Simulation summary

Task: estimate the DFT-PBEsol result for scheelite-type yttrium vanadate (-1% uniaxial strain parallel to [001]).
Answer: static permittivity 16.5
Measurements on unstrained YVO4 (I41/amd) find a static permittivity of 9.9 (polycrystal, microwave dielectric measurement).

Task: estimate the DFT-PBEsol result for NiCo2Si3 (P4/mmm).
Answer: density of states within about 0.2 eV of the Fermi level 0.686 states/eV per atom

Q: What does TM give for Al3BP3Sb (P3m1)?
A: The density of states within about 0.2 eV of the Fermi level is 0.151 states/eV per atom.

Task: estimate the WC result for Mg2Ti2Pd (I4/mmm).
Answer: density of states within about 0.2 eV of the Fermi level 1.140 states/eV per atom

Task: estimate the DFT (LDA) result for KTiF2Cl2 (P4/mmm).
Answer: net moment 0.17 μB/atom

Q: What does DFT-PBEsol give for CsCdBiBr6 (P312)?
A: The elastic constant C33 is 11.56 GPa, the elastic constant C44 is 4.96 GPa, the Poisson's ratio (Hill average) is 0.347, the longitudinal speed of sound in a polycrystal is 2.040 km/s, the transverse speed of sound in a polycrystal is 0.988 km/s and the elastic Debye temperature is 96.21 K.

Q: What does DFT-r2SCAN give for D03 Mg3Y?
A: The energy of formation is -0.10 eV/atom.

Task: estimate the DFT-r2SCAN result for Ga2B3As3Sb2 (Imm2) (pressure: 16 GPa) (remark: without LO-TO splitting).
Answer: top optical phonon 689 cm-1

Q: What does BLYP give for ScNiCu (Cmcm)?
A: The density of states within about 0.2 eV of the Fermi level is 0.709 states/eV per atom.

Task: estimate the PET-MAD-S 1.6 (machine-learned potential) result for Pb3GeSe4 (R-3m).
Answer: elastic constant C44 39.71 GPa, Poisson's ratio (Hill average) 0.283, longitudinal speed of sound in a polycrystal 3.338 km/s, transverse speed of sound in a polycrystal 1.838 km/s and elastic Debye temperature 201.3 K

Task: estimate the PET-OMAD-S (machine-learned potential) result for Zr2VB4 (Immm) (-2.4% (001) biaxial strain).
Answer: volume 10.5 Å³/atom

Task: estimate the DFT-r2SCAN result for La4O2Te3S (Cm).
Answer: density 6.140 g/cm³, mean distance to the nearest neighbour 2.710 Å, lattice constant a 14.35 Å, lattice constant b 6.259 Å, lattice constant c 6.852 Å and β of the conventional cell 118.2 °

Task: estimate the DFT-PBEsol result for CsTlIn2I4 (P2/m).
Answer: shear modulus (Hill average) 5.98 GPa, Young's modulus (Hill average) 15.92 GPa, Poisson's ratio (Hill average) 0.330, longitudinal speed of sound in a polycrystal 2.151 km/s and transverse speed of sound in a polycrystal 1.083 km/s

Task: estimate the DFT-PBEsol result for AcAgOTe (P4/nmm).
Answer: mean electron mass 0.17 m_e

Task: estimate the MACE-MPA-0 (machine-learned potential) result for Nb4Ni4Si3Ge (I4mm).
Answer: transverse speed of sound in a polycrystal 3.449 km/s and elastic Debye temperature 476.6 K

Q: What does DD-RSH-CAM give for Lu2Hf2O5Se2 (I4/mmm) (keeping the La2Hf2O5Se2 lattice)?
A: The calculated smallest direct gap is 3.857 eV.

Q: What does optB88-vdW give for TaNiGa (F-43m) (+1% (001) biaxial strain)?
A: The calculated band gap is 0.16 eV.

Task: estimate the DFT-r2SCAN result for CaNiCu4 (P-6m2).
Answer: resistivity times mean free path, ρλ (along c) 11.82 10⁻¹⁶ Ω m²

Task: estimate the GAM result for SnPbGe3Si3 (Pm).
Answer: lowest optical phonon at the zone centre (negative if imaginary) 49.29 cm⁻¹

Q: What does MS-PBEl give for CuAl7 (Fmmm) (keeping the AgAl7 lattice)?
A: The calculated band gap is 0.00 eV.

Q: What does DFT-PBEsol give for SnHg4Se4Te (I-4m2)?
A: The volume is 31.5 Å³/atom.

Task: estimate the r²SCAN0 result for BaPb2F6 (Immm) (at 10 GPa).
Answer: calculated band gap 6.57 eV

Task: estimate the AM05 result for high-pressure clinoenstatite (MgSiO3) (C2/c) (-1.5% biaxial strain in the (001) plane).
Answer: volume 10.0 Å³/atom
In experiments on unstrained MgSiO3 (Pbca), the volume is 10.39 Å³/atom (diffraction).

Q: What does SG4 give for dipotassium peroxide (P-6m2)?
A: The volume is 18.6 Å³/atom.
Experimentally, KO (Cmce) has a volume of 19.10 Å³/atom (diffraction).

Q: What does rVV10 give for ZrSn3S8 (R-3m)?
A: The volume is 23.9 Å³/atom.

Task: estimate the DFT-r2SCAN result for B3 magnesium selenide (pressure: 0.5 GPa) (remark: without LO-TO splitting).
Answer: top optical phonon 278 cm-1

Task: estimate the DFT-PBEsol result for Zr4CN2 (I4/mmm) (remark: doubtful: two programs disagree under PBEsol).
Answer: energy of formation -1.41 eV/atom

Task: estimate the SOGGA11-X result for GaAl2P3 (I-4m2) (+1.2% uniaxial strain parallel to [001]) (remark: doubtful: the pseudopotential, basis or grid may have caused an error).
Answer: calculated smallest direct gap 4.473 eV

Q: What does rigid-ion Morse (force field) give for Sn3GeO8 (P-4m2)?
A: The volume is 12.5 Å³/atom.

Q: What does DFT (LDA) give for AlNbO4 (F-43m)?
A: The volume is 23.0 Å³/atom.

Task: estimate the DFT-PBEsol result for W3TiC4 (Pmm2).
Answer: density of states within about 0.2 eV of the Fermi level 0.583 states/eV per atom

Task: estimate the DFT-PBEsol result for Ba2MgInZn2Ga4 (C222) (-1.5% biaxial strain in the (001) plane).
Answer: energy relative to the unstrained cell 3.385 meV/atom and mean in-plane stress, positive in tension -1.604 GPa